We ran HSE06 on chalcopyrite CuAlSe<sub>2</sub> (-1.5% biaxial strain parallel to (100)) and found that its volume is 21.6 Å³/atom. Experimentally, unstrained CuAlSe2 (I-42d) has a volume of 21.54 Å³/atom (diffraction). When Mg2Ge in Pnma (+1.6% biaxial strain in the (001) plane, other dimensions held) is calculated with PBEsol, the theoretical band gap is 0.00 eV. When unstrained Mg2Ge (Fm-3m) is measured, the band gap is 0.55 eV (polycrystal, thermal gap, extrapolated to 0 K). When orthorhombic Nb<sub>2</sub>RuIrO<sub>8</sub> in Imm2 (+1% biaxial strain parallel to (001)) is calculated with r²SCAN+SOC, the largest spin moment on one atom is 0.718 μB and the largest orbital moment on one atom, in size is 0.043 μB. We ran mTASK on tetragonal BiO<sub>2</sub> in I4<sub>1</sub>/amd and found that its density of states within about 0.2 eV of the Fermi level is 0.241 states/eV per atom. When trigonal CrVZrN<sub>3</sub> in P3m1 (+1.5% biaxial strain parallel to (0001)) is calculated with PBEsol, the energy relative to the unstrained cell is 6.271 meV/atom and the mean in-plane stress, positive in tension is 7.156 GPa. When monoclinic ScAgTeSe in P2/m is calculated with r2SCAN, the density is 6.094 g/cm³, the mean distance to the nearest neighbour is 2.779 Å, the lattice constant a is 6.861 Å, the lattice constant b is 4.083 Å, the lattice constant c is 6.997 Å and the β of the conventional cell is 92.15 °. When tetragonal Cd<sub>4</sub>SSe<sub>2</sub>Te in P4/mmm (under 4.5 GPa) is calculated with r2SCAN, the volume is 22.4 Å³/atom. We ran r2SCAN on hexagonal Nb<sub>6</sub>NiBi<sub>2</sub> in P-62m and found that its density of states within about 0.2 eV of the Fermi level is 0.866 states/eV per atom. When hexagonal Fe<sub>3</sub>Sn in P6<sub>3</sub>/mmc is calculated with PBEsol+SOC, the magnetic moment is 1.64 μB/atom. Measurements on it find a saturation moment per atom of 1.7 μB (single crystal, 2 K, SQUID magnetometry). We ran SevenNet-l3i5 (machine-learned potential) on rhombohedral ordered ScAs<sub>0.5</sub>Sb<sub>0.5</sub> in R-3m (remark: without LO-TO splitting) and found that its highest zone-center phonon is 210 cm-1. We ran r2SCAN on In2O3 in C2/m (at 10 GPa) and found that its longest distance from O to its first shell of neighbours is 2.346 Å and its change in volume is -4.922 %. When orthorhombic ordered MnSe<sub>0.5</sub>Te<sub>0.5</sub> in Pmmn is calculated with SevenNet-l3i5 (machine-learned potential) (remark: not the ground state), the formation energy is -0.22 eV/atom.